| crystal | space group | system | method | remark | result | observed |
|---|---|---|---|---|---|---|
| orthorhombic chromium monoboride | - | [100]–[010] shear strain: +2.4% | r2SCAN | without LO-TO splitting | highest optical phonon frequency at Γ 835 cm-1 | - |
| rhombohedral ScZnAsO | No. 166 | - | BLYP | - | cell volume per atom 16.6 A^3/atom | - |
| monoclinic Na<sub>2</sub>AcYSe<sub>4</sub> | No. 10 | - | PBEsol | - | minimum optical phonon frequency ω<sub>min</sub> at the Γ point (imaginary modes negative) 50.98 cm-1; average high-frequency dielectric constant 5.971; mean long-wavelength refractive index 2.444 | - |
| rhombohedral RaGa<sub>2</sub>Br<sub>6</sub> | No. 146 | - | LAK | doubtful: it includes the strain energy of another functional's geometry | ΔH<sub>f</sub> -1.56 eV atom⁻¹ | - |
| hexagonal AgYZn<sub>4</sub> | No. 191 | - | HSE06 | - | bulk elastic modulus 74 GPa | - |
| hexagonal Au<sub>3</sub>Zn | No. 187 | - | rSCAN | - | electronic DOS in a window of about ±0.2 eV centered on the Fermi energy 0.293 states/eV per atom; mean carrier speed at the Fermi energy 10.18 10⁵ m/s | - |
| tetragonal CaMgGe | No. 129 | - | optB86b-vdW | doubtful: the gap is so narrow that the bands may be crossed or inverted | calculated E<sub>gap</sub> 0.09 eV | - |
| rhombohedral AgIrS<sub>2</sub> | No. 166 | same cell size and shape as AuIrS<sub>2</sub> | HSE06 | - | calculated smallest direct gap 2.374 eV | - |
| 2H-molybdenum ditelluride | No. 194 | - | HSE12s | - | calculated E<sub>gap</sub> 1.09 eV | band gap 0.88 eV (2H, 300 K, infrared measurement at ambient conditions) |
| orthorhombic Mg<sub>2</sub>PbSnS<sub>4</sub> | No. 25 | same cell size and shape as Mg<sub>2</sub>PbSnSe<sub>4</sub> | HSE06 | - | calculated E<sub>gap</sub> 1.64 eV | - |
| cubic beryllium peroxide | No. 205 | - | TPSS | doubtful | hole effective mass (harmonic mean over directions) 1.075 m₀ | - |
| tetragonal BaGaAl | No. 129 | - | HSE06 | - | calculated E<sub>gap</sub> 0.00 eV | - |